Simulation summary

SevenNet-0 (machine-learned potential) run on Sr2ZnCdC4N8 in Amm2, No. 38 finished: average volume per atom = 16 Å^3/atom
PET-OMat-S (machine-learned potential) run on RbLaIn2Cl6 in R3, No. 146, -0.8% equibiaxial strain in (10-10) finished: average volume per atom = 38 Å^3/atom
PBEsol run on Li2TlAsI6 in R-3, No. 148, uniaxially strained by -1% along [0001] finished: average volume per atom = 36 Å^3/atom
PBEsol run on ZnAlNO in Pca21, No. 29 finished: average volume per atom = 11 Å^3/atom
PET-OMat-S (machine-learned potential) run on TiFeCuIn in F-43m, No. 216 (remark: not the ground state) finished: average volume per atom = 15 Å^3/atom
PET-MAD-S 1.6 (machine-learned potential) run on Y2PtCu in P4/mmm, No. 123 finished: average volume per atom = 21 Å^3/atom
MACE-MPA-0 (machine-learned potential) run on MgCu2SiSe4 in Pmn21, No. 31, uniaxially strained by +1.2% along [010] finished: average volume per atom = 23 Å^3/atom; vs measured: unstrained MgCu2SiSe4 (Pmn21): volume 21.98 Å³/atom (293 K, diffraction)
r2SCAN-L run on PbHfO3 in R3m, No. 160 finished: average volume per atom = 14 Å^3/atom; vs measured: PbHfO3 (Pbam): volume 14.12 Å³/atom (diffraction)
PET-MAD-S 1.6 (machine-learned potential) run on AgBa2TlI6 in R3, No. 146 finished: average volume per atom = 46 Å^3/atom
MACE-MPA-0 (machine-learned potential) run on PdPt3 in I4/mmm finished: average volume per atom = 16 Å^3/atom
HISS run on Na2LiAu3C6 in R32, No. 155 finished: average volume per atom = 20 Å^3/atom
EAM (force field) run on TaMo7 in P4/mmm, No. 123 finished: average volume per atom = 16 Å^3/atom
HSE06 run on LaNiRuGe2 in I-4m2, No. 119 finished: average volume per atom = 18 Å^3/atom
r2SCAN run on trigonal BaSi2 finished: average volume per atom = 25 Å^3/atom; vs measured: volume 25.20 Å³/atom (diffraction)
r2SCAN run on SnGeSi in P3m1, No. 156, +2% equibiaxial strain in (0001) finished: average volume per atom = 27 Å^3/atom
MS1 run on Mg6PtIn2 in P-62m, No. 189 finished: average volume per atom = 21 Å^3/atom
MACE-MPA-0 (machine-learned potential) run on Ba2OsBiO6 in R-3, No. 148, uniaxially strained by -1.5% along [1-100] (remark: not the ground state; doubtful: the cells may differ in a second way, such as a distortion that only some of them made, so their differences needn't come from the stated change) finished: average volume per atom = 16 Å^3/atom
LDA run on Ca4TeO3 in Pm-3m finished: average volume per atom = 18 Å^3/atom
MACE-MPA-0 (machine-learned potential) run on V7Rh in Im-3m finished: average volume per atom = 13 Å^3/atom
r2SCAN+SOC run on Ti2BC in Amm2, No. 38 finished: average volume per atom = 10 Å^3/atom
PET-OMat-S (machine-learned potential) run on BaSr3I4Br4 in Pm, No. 6 finished: average volume per atom = 36 Å^3/atom
HSE06+D3(BJ) run on Sn3S2Se4 in P3m1, No. 156, uniaxially strained by +1% along [0001] finished: average volume per atom = 24 Å^3/atom
HSE06+D3 run on Al3GaS4F4 in P3m1 finished: average volume per atom = 20 Å^3/atom
PET-OMAD-S (machine-learned potential) run on theta-Al2O3, uniaxially strained by +1.6% along [100] finished: average volume per atom = 10 Å^3/atom; vs measured: unstrained Al2O3 (C2/m): volume 9.37 Å³/atom (diffraction)
r2SCAN run on Cu2MnZrTe4 in Fmm2, No. 42 finished: average volume per atom = 29 Å^3/atom
r2SCAN run on CsKSe in F-43m, No. 216 finished: average volume per atom = 45 Å^3/atom
PBEsol run on Pd3Sn in R-3m, No. 166 finished: average volume per atom = 16 Å^3/atom; vs measured: Pd3Sn (Pm-3m): volume 15.61 Å³/atom (diffraction)
r2SCAN run on ScKSe2 in R3m finished: average volume per atom = 29 Å^3/atom
HSE06 run on LiCuGa2Se4 in I-42m, No. 121, uniaxially strained by +0.5% along [100] finished: average volume per atom = 23 Å^3/atom
PET-OMAD-S (machine-learned potential) run on NaAlSe2 in I-42d, No. 122 finished: average volume per atom = 26 Å^3/atom; vs measured: NaAlSe2 (C2/c): volume 24.88 Å³/atom (diffraction)
rigid-ion Morse (force field) run on MgZnO2 in I41/amd, No. 141, -1.5% equibiaxial strain in (001) finished: average volume per atom = 9 Å^3/atom
BEEF-vdW run on V2AlC in R3m, No. 160 finished: average volume per atom = 12 Å^3/atom